First-principles data

In experiments on CeCu2Ge2 (I4/mmm), the plasma energy is 5.28 eV (film, 295 K, FTIR transmission up to 7000 cm-1).
Q: What does DFT (r2SCAN) give for CeCu2Ge2 (space group I4/mmm, no. 139)?
A: The unscreened Drude plasma energy is 3.27 eV, the first (lowest) plasmon energy is 15.32 eV, the solar-weighted absorptance of an optically thick sample is 45 %, the VLT (10 nm film) is 26 % and the ⟨ε$_2$^inter⟩ (800–2500 nm) is 39.

Q: What does DFT (r2SCAN) give for YRh$_4$Ga$_3$ (space group R$\bar{3}$m)?
A: The unscreened Drude plasma energy is 4.05 eV, the minimum unscreened ħω_p over polarizations is 2.75 eV, the first (lowest) plasmon energy is 15.16 eV, the solar-weighted absorptance of an optically thick sample is 47 %, the VLT (10 nm film) is 24 % and the spectral width of the hyperbolic regime is 0.00 eV.

Q: What does DFT (r2SCAN) give for Sc$_3$P$_2$S (space group P$\bar{3}$m1)?
A: The unscreened Drude plasma energy is 4.08 eV, the minimum unscreened ħω_p over polarizations is 3.33 eV, the first (lowest) plasmon energy is 1.25 eV, the above-plasmon transparency window width is 0.00 eV, the solar-weighted absorptance of an optically thick sample is 59 % and the VLT (10 nm film) is 48 %.

Task: estimate the DFT (r2SCAN) result for Sc$_2$Mg$_3$Al$_3$ (space group P$\bar{6}$m2).
Answer: unscreened Drude plasma energy 4.03 eV, minimum unscreened ħω_p over polarizations 3.96 eV, first (lowest) plasmon energy 13.57 eV, −ε$_1$/ε$_2$ at 633 nm 0.27, solar-weighted absorptance of an optically thick sample 38 % and VLT (10 nm film) 21 %

Q: What does r²SCAN+rVV10 give for HgSbP (space group P3m1)?
A: The unscreened Drude plasma energy is 5.55 eV, the minimum unscreened ħω_p over polarizations is 5.26 eV, the solar-weighted absorptance of an optically thick sample is 37 %, the VLT (10 nm film) is 11 % and the ⟨ε$_2$^inter⟩ (800–2500 nm) is 28.

Q: What does DFT (r2SCAN) give for LaMgIn$_2$ (space group Cmcm)?
A: The unscreened Drude plasma energy is 3.45 eV, the minimum unscreened ħω_p over polarizations is 2.97 eV, the first (lowest) plasmon energy is 11.34 eV, the −ε$_1$/ε$_2$ at 633 nm is 0.06, the solar-weighted absorptance of an optically thick sample is 41 % and the VLT (10 nm film) is 20 %.

Task: estimate the DFT (r2SCAN) result for Ba$_2$PdAu (space group P4/mmm).
Answer: unscreened Drude plasma energy 3.97 eV, minimum unscreened ħω_p over polarizations 3.68 eV, first (lowest) plasmon energy 1.14 eV, above-plasmon transparency window width 0.00 eV, solar-weighted absorptance of an optically thick sample 53 % and VLT (10 nm film) 31 %

Q: What does DFT (r2SCAN) give for Ba$_2$Ag$_3$In$_6$ (space group P$\bar{6}$2m)?
A: The unscreened Drude plasma energy is 3.02 eV, the minimum unscreened ħω_p over polarizations is 2.34 eV, the first (lowest) plasmon energy is 10.33 eV, the −ε$_1$/ε$_2$ at 633 nm is 0.34, the solar-weighted absorptance of an optically thick sample is 37 % and the VLT (10 nm film) is 25 %.

Task: estimate the DFT (r2SCAN) result for Mg$_{11}$Cu$_4$Zn$_9$ (space group Cmmm).
Answer: unscreened Drude plasma energy 5.97 eV, minimum unscreened ħω_p over polarizations 5.29 eV, first (lowest) plasmon energy 11.55 eV, −ε$_1$/ε$_2$ at 633 nm 1.6, solar-weighted absorptance of an optically thick sample 16 % and VLT (10 nm film) 18 %

Q: What does DFT (r2SCAN) give for Y$_6$Ag$_5$Au (space group Cmmm)?
A: The unscreened Drude plasma energy is 4.59 eV, the minimum unscreened ħω_p over polarizations is 4.47 eV, the first (lowest) plasmon energy is 11.48 eV, the −ε$_1$/ε$_2$ at 633 nm is 0.63, the solar-weighted absorptance of an optically thick sample is 38 % and the VLT (10 nm film) is 54 %.

Task: estimate the DFT (r2SCAN) result for Sr2NiAuAs2 (space group P-6m2).
Answer: unscreened Drude plasma energy 3.29 eV, minimum unscreened ħω_p over polarizations 0.48 eV, first (lowest) plasmon energy 13.07 eV, solar-weighted absorptance of an optically thick sample 59 %, VLT (10 nm film) 41 % and spectral width of the hyperbolic regime 0.20 eV

Task: estimate the DFT (r2SCAN) result for Ce$_2$Ni$_3$BeSi$_4$ (space group P$\bar{4}$m2).
Answer: unscreened Drude plasma energy 2.86 eV, minimum unscreened ħω_p over polarizations 1.68 eV, first (lowest) plasmon energy 16.51 eV, solar-weighted absorptance of an optically thick sample 46 %, VLT (10 nm film) 30 % and spectral width of the hyperbolic regime 0.00 eV